Simulation summary

PBE predicts that CsMn2P2 (I4/mmm) has a density of states within about 0.2 eV of the Fermi level of 0.649 states/eV per atom, a spin polarisation near the Fermi level of -67.16 % and a largest spin moment on one atom of 1.845 μB. Experimentally, CsMn2P2 (I4/mmm) has an ordered moment of 2.94 μB (for Mn, at 3.5 K, by neutron diffraction, on a powder).

r²SCAN+D3(BJ) gives Te2Se (C2) a volume of 31 Å³ per atom.

vdW-DF-cx predicts that a sheet of AuBr (P42/ncm) (2 layers) has a mean electron mass of 0.75 electron masses.

PBE gives a (010)-oriented NiCoGeSi surface (Pmn21) (film thickness 10.7 Å) a work function of 4.7 eV.

r²SCAN predicts that Al2NiO4 (Fddd) (remark: doubtful) has a density of states within about 0.4 eV of the Fermi level of 0.416 states/eV per atom and a spin polarisation near the Fermi level of -100 %.

PBEsol predicts that a (100)-oriented ordered Sn0.5Si0.5O2 surface (P-421m) (film thickness 8.9 Å) has an ionization potential of 7.6 eV.

r²SCAN gives NbSe4 (P4/mcc) a density of states within about 0.4 eV of the Fermi level of 0.250 states/eV per atom.

PBEsol predicts that a 2D sheet of Ta3BrCl7 has an energy of formation of -1.3 eV per atom.

PBE gives a (110)-oriented chalcopyrite GaCuSe2 surface (I-42d) (film thickness 8.0 Å) a surface energy of 0.3 J/m².

r²SCAN gives ordered K1.5Rb0.5NiO2 (Amm2) (remark: doubtful) a hole mass (harmonic mean over directions) of 1.881 m_e.

rev-vdW-DF2 predicts that VSeTe (P-3m1) has a volume of 23 Å³ per atom.

MACE-MPA-0 (machine-learned potential) gives Mg10CdPb (P-62m) a lowest optical phonon at the zone centre (negative if imaginary) of 46.28 cm⁻¹.

PBE+D3(BJ) gives ordered Hf0.5Zr0.25Ti0.25NBr (Fmm2) (remark: doubtful) a mean electron mass of 0.50 electron masses.

r²SCAN gives the (11-20) surface of TiP-type ZrAs (P63/mmc) (5.7 Å film) a density of states within about 0.2 eV of the Fermi level of 0.444 states/eV per atom.

MACE-MPA-0+D3(BJ) (machine-learned potential) gives AgNaCO3 (P63/mmc) an energy of formation of -1.4 eV per atom.

WC predicts that Ga5AlP6 (P31m) (remark: doubtful: it includes the strain energy of another functional's geometry) has an energy of formation of -0.4 eV per atom.

revPBE predicts that a (110)-oriented HfSnO4 surface (I41md) (film thickness 9.7 Å) (remark: doubtful: it includes the strain energy of another functional's geometry) has a surface energy of 1.0 J/m².

PBEsol gives a (110)-oriented BN surface (F-43m) (film thickness 9.0 Å) an ionization potential of 6.7 eV.

PBE+D3(BJ) predicts that a (0001)-oriented quartz-type GeO2 surface (film thickness 7.7 Å) (remark: doubtful: it includes the strain energy of another functional's geometry) has a surface energy of 0.9 J/m².

PBE gives a (110)-oriented CsCl-type AlIr surface (film thickness 14.8 Å) a density of states within about 0.2 eV of the Fermi level of 0.265 states/eV per atom.

PBE predicts that monoclinic In2Ge2O7 has an energy of formation of -1.6 eV per atom.

HSE06@PBE gives a 2D sheet of ordered InSe0.5S0.5 (Cm) (N = 2 layers) an ionization potential of 6.3 eV.

PBE gives K3B2Ta2NbO12 (Amm2) a calculated band gap of 2.5 eV.

PET-OMAD-S+D3(BJ) (machine-learned potential) predicts that chalcopyrite ZnGeAs2 has a shear modulus (Hill average) of 37.39 GPa, a Young's modulus (Hill average) of 95.26 GPa, an elastic constant C11 of 102.5 GPa, an elastic constant C12 of 54.70 GPa, an elastic constant C13 of 53.80 GPa and an elastic constant C33 of 102.4 GPa.